Calculated properties

| Formula | Space group | System | Functional | Remark | Result | expt. |
|---|---|---|---|---|---|---|
| SiSn | P-3m1, trigonal | - | PBEsol | - | elastic tensor component C33 117.8 GPa; elastic tensor component C44 22.23 GPa | - |
| GeTiO4 | P63mc, hexagonal | - | GW (G0W0@PBE) | - | theoretical VBM–CBM gap 6.99 eV | - |
| SrAl2PbO6 | I-42m, tetragonal | on the lattice of SrAl2TiO6 | MS2 | - | theoretical VBM–CBM gap 0.38 eV | - |
| MgSb2O5 | Cmcm, orthorhombic | - | MACE-MPA-0 (machine-learned potential) | - | softest optical mode frequency at q = 0 (negative if unstable) -204.8 cm-1 | - |
| Ag3Cu3Sn2 | Pm, monoclinic | +1% biaxial strain in the (001) plane | PBE | - | DOS near EF (about ±0.2 eV) 0.262 states/eV per atom; elastic strain energy 0.513 meV atom⁻¹; mean in-plane stress σ∥ (positive = tensile) 0.561 GPa | - |
| In5GaSe6 | - | free-standing 2D crystal | HSE06@PBE | doubtful | electron affinity (EA) 4.12 eV | - |
| La2Pd2ZnSn | Pc | +2.4% biaxial strain in the (100) plane, other dimensions held | RPBE | - | DOS near EF (about ±0.4 eV) 0.691 states/eV per atom | - |
| Zr2Se3S | - | sheet | HSE06 | - | theoretical minimum direct band gap 1.254 eV | - |
| ZrWMo2N4 | P2/m, monoclinic | +1.5% uniaxial strain along [010] | r²SCAN | - | longest Mo bond length in the first coordination shell 2.236 Å; average transverse strain -0.406 % | - |
| CuPt-ordered InGaSb2 | R3m, rhombohedral | - | PBEsol | - | structural energy difference relative to the R-3m form -100.0 meV atom⁻¹ | - |
| ZrSe2 | P42/nmc, tetragonal | - | HSEsol | - | theoretical VBM–CBM gap 1.11 eV | ZrSe2 (P-3m1): band gap = 1.12 eV (single crystal, optical absorption) |
| NaLiB2O4 | I-4, tetragonal | -1.2% uniaxial strain along [110] | HSE06@PBE | - | theoretical minimum direct band gap 8.597 eV | - |
| willemite-II Si3N4 | - | - | HSEsol | - | theoretical minimum direct band gap 5.561 eV | Si3N4 (Fd-3m): band gap = 5.05 eV |
| Ge5Si | P-3m1 | -3% biaxial strain in the (0001) plane | r²SCAN | - | lattice constant a 3.844 Å; c-axis length 19.81 Å; density 5.125 g/cc; average nearest-neighbour interatomic distance 2.383 Å; shortest Si–neighbor distance in the first coordination shell 2.367 Å; longest Si bond length in the first coordination shell 2.398 Å | - |
| Mg2CdPCl3 | P4/mmm, tetragonal | - | PBE | - | Voigt–Reuss–Hill shear modulus 29.93 GPa; Hill-averaged Young's modulus 75.46 GPa; elastic tensor component C11 92.32 GPa; elastic tensor component C12 24.21 GPa; elastic tensor component C13 33.29 GPa; elastic tensor component C33 110.3 GPa | - |
| HoAgTe2 | I41/amd, tetragonal | - | r²SCAN | doubtful | DOS near EF (about ±0.2 eV) 0.462 states/eV per atom; spin polarisation near the Fermi level -75.92 % | - |
| Y2ScInN4 | R-3m, rhombohedral | - | TPSS | - | theoretical VBM–CBM gap 0.84 eV | - |
| HfPdSe4 | P2/m, monoclinic | -1.5% biaxial strain in the (100) plane | rev-vdW-DF2 | - | theoretical VBM–CBM gap 0.00 eV | - |
| SnSi2GeS8 | P2, monoclinic | - | PBEsol | - | density 2.542 g/cc; average nearest-neighbour interatomic distance 2.179 Å; lattice constant a 5.877 Å; b lattice parameter 8.635 Å; c-axis length 6.488 Å; interaxial angle β in the conventional cell 90.31 degrees | - |
| In7P3Sb4 | R3m | - | PET-MAD-S 1.6+D3(BJ) (machine-learned potential) | - | softest optical mode frequency at q = 0 (negative if unstable) 21.87 cm-1 | - |
| W3ReS5Se3 | P3m1, trigonal | - | LDA | - | DOS near EF (about ±0.4 eV) 0.246 states/eV per atom | - |
| monoclinic Na2CO3 | - | +2.4% biaxial strain in the (100) plane | revPBE+D3(BJ) | - | average electron effective mass 0.63 m0 | - |
| YSc6InN8 | C2/m, monoclinic | at 6 GPa | PBE | - | lattice constant a 10.17 Å; b lattice parameter 4.558 Å; c-axis length 9.059 Å; density 5.170 g/cc; average nearest-neighbour interatomic distance 2.228 Å; shortest Sc–neighbor distance in the first coordination shell 2.187 Å | - |
| InGaTe2 | P-6m2, hexagonal | - | PBE+D3 | doubtful: the gap is so narrow that the bands may be crossed or inverted | theoretical VBM–CBM gap 0.13 eV | - |